When a (001)-oriented surface of monoclinic lead selenate (10.5 Å film) is calculated with HSE06, the E_vac − E_CBM is 3.4 eV.
When La substituting for Lu in fergusonite LuNbO4 (C2/c) (1 in 4) is calculated with WC (remark: doubtful: it includes the strain energy of another functional's geometry), the ΔE_sub is 0.4 eV.
We ran r2SCAN+rVV10 on a (010)-oriented surface of Na4TlI5 (Immm) (13.2 Å film) and found that its E_vac − E_CBM is 2.0 eV.
We ran PBEsol on a (100)-oriented surface of CsCo2S2 (I4/mmm) (5.6 Å film) and found that its magnetization M is 0.0 Bohr magnetons per atom.
We ran r2SCAN on a (100)-oriented surface of Cu2ZnAl2 (Pmmn) (6.1 Å film) and found that its density of states within about 0.2 eV of the Fermi energy is 0.336 states/eV per atom.
We ran HSE06 on La5AuSn2 (Pbam) and found that its bulk modulus K is 49 GPa.
We ran HSE06 on a (100)-oriented surface of FePt3Ga (C2/c) (8.7 Å film) and found that its calculated bandgap is 0.0 eV.
We ran PBEsol on ZnSiO3 (zinc metasilicate) (Pnc2) and found that its E_f is -2.1 eV atom⁻¹. Measurements on ZnSiO3 (phase not stated) find a formation enthalpy of -1262 kJ/mol.
We ran HSE06 on a neutral Cd_Te center (site 3 of 3) in Cd2Zn6S5Te3 (P3m1) (48-atom cell) and found that its calculated largest eigenvalue gap in the neighborhood of the Fermi level is 0.485 eV and its calculated energy gap between occupied and unoccupied states is 0.485 eV.
When Mg2CuAlSe4 (I-42m) is calculated with M06, the calculated largest eigenvalue gap in the neighborhood of the Fermi level is 3.522 eV and the calculated energy gap between occupied and unoccupied states is 3.522 eV.
When a Hf_Ti center in B11 TiAg (P4/nmm) (1 in 16) is calculated with OFR2 (remark: doubtful: it includes the strain energy of another functional's geometry), the ΔE_sub is 0.1 eV.
We ran PET-MAD-S 1.6 (machine-learned potential) on Hg2Zn3SeTe4 (R3m) and found that its bulk modulus K is 45 GPa.
We ran r2SCAN+rVV10 on an Al_Nb center in ζ-niobium(V) oxide (1 in 8) and found that its net spin magnetisation per cell is 2 μB and its largest atomic spin magnetic moment is 0.795 μB.
When Cu4Zn3Al2 (P-3m1) is calculated with PBEsol, the density of states within about 0.2 eV of the Fermi energy is 0.171 states/eV per atom.
We ran PBEsol on a neutral Zr vacancy in a sheet of ZrVTe4 (36-atom cell, from the pure elements) and found that its formation energy is 3.8 eV.
We ran HSE06 on a neutral V_Na center (8-fold site) in Na2PtTe2 (Cmc2_1) (30-atom cell) and found that its calculated largest eigenvalue gap in the neighborhood of the Fermi level is 1.308 eV and its calculated energy gap between occupied and unoccupied states is 0.000 eV.
We ran PBEsol on a neutral O_i center in cubic strontium ferrate(IV) (35-atom cell) and found that its density of states within about 0.4 eV of the Fermi energy is 0.258 states/eV per atom, its near-EF spin polarization is -34.26 %, its net spin magnetisation per cell is 22.67 μB and its largest atomic spin magnetic moment is 2.704 μB.
We ran r2SCAN on a neutral V_Co center in NbCoP (P31m) (27-atom cell) and found that its mean outward displacement of first-shell atoms from the defect site is -0.017 Å and its largest displacement of a host atom is 0.136 Å.
We ran HISS on a (010)-oriented surface of MgZn4O5 (Immm) (4.3 Å film) and found that its E_vac − E_CBM is 2.7 eV. Measurements on Zn0.8Mg0.2O (P63mc) find an electron affinity of 3.7 eV (film, UPS and UV-vis Tauc gap).
When K3LaF6 (C2/m) is calculated with HISS+SOC, the electron effective mass m* is 0.62 m_0.
We ran PBEsol on a (100)-oriented surface of MgNb2Ir2 (P4/mbm) (3.8 Å film) and found that its surface energy γ is 2.5 J/m².
We ran BEEF-vdW on a Ga_Al center (site 4 of 7) in WAl4 (Cm) (1 in 24) and found that its density of states within about 0.4 eV of the Fermi energy is 0.336 states/eV per atom.
When Sc2MoGa5 (I4mm) is calculated with r2SCAN, the density of states within about 0.4 eV of the Fermi energy is 0.399 states/eV per atom.
We ran BEEF-vdW on a (11-20)-oriented surface of Ga2AlBAs4 (R3m) (9.6 Å film) (remark: doubtful: it includes the strain energy of another functional's geometry) and found that its surface energy γ is 0.5 J/m².
When a (110)-oriented surface of NbMoGe4 (C2/m) (9.3 Å film) is calculated with HSE03, the calculated bandgap is 0.0 eV.
When Ta3W2Mo2P7 (P3m1) is calculated with LDA, the density of states within about 0.4 eV of the Fermi energy is 0.362 states/eV per atom.
We ran r2SCAN on La4BiAsPTe (P2/m) and found that its cell parameter a is 7.729 Å, its b-axis lattice constant is 4.459 Å, its c lattice constant is 7.856 Å, its crystallographic density Dx is 6.476 g/cm³, its mean nearest-neighbor separation is 3.113 Å and its avg. distance from As to its 6 NNs is 3.092 Å.
We ran N12 on a (10-10) slab of CuSe2 (copper diselenide) (about 10 Å thick, with Te for the outermost Se) and found that its density of states within about 0.2 eV of the Fermi energy is 0.509 states/eV per atom.
We ran HSE06 on a (10-10)-oriented surface of Zr2Pd4ZnAl (P-3m1) (11.1 Å film) and found that its work function φ is 3.8 eV.
When the (001) surface of Ir2Ni8Zn (C2/m) (10.9 Å film) is calculated with HISS, the magnetization M is 0.8 Bohr magnetons per atom.
We ran PET-OMat-S (machine-learned potential) on In substituting for Cd (site 3 of 4) in Cd2SeTe (Cm) (1 in 16) and found that its ΔE_sub is 0.4 eV.
When La2CuSbS5 (Ima2) is calculated with HSE06, the calculated largest eigenvalue gap in the neighborhood of the Fermi level is 2.473 eV and the calculated energy gap between occupied and unoccupied states is 2.473 eV. Measurements on La2CuSbS5 (Ima2) find a band gap of 2.06 eV.